{"formula": "Sb3AsS6", "sg": "P21/m", "case": "P substituting for S (site 3 of 6), 1 in 24", "xc": "HSE06+D3(BJ)", "calculated largest Eg near the Fermi energy [eV]": 0.484, "calculated occupied-unoccupied gap [eV]": 0.000}
{"formula": "CuInTe2", "sg": "I-42d", "case": "Ag substituting for Cu, 1 in 8", "lab value": "undoped CuInTe2 (I-42d): band gap = 1.06 eV", "xc": "GW (G₀W₀@r2SCAN)", "calculated largest Eg near the Fermi energy [eV]": 0.550, "calculated occupied-unoccupied gap [eV]": 0.550}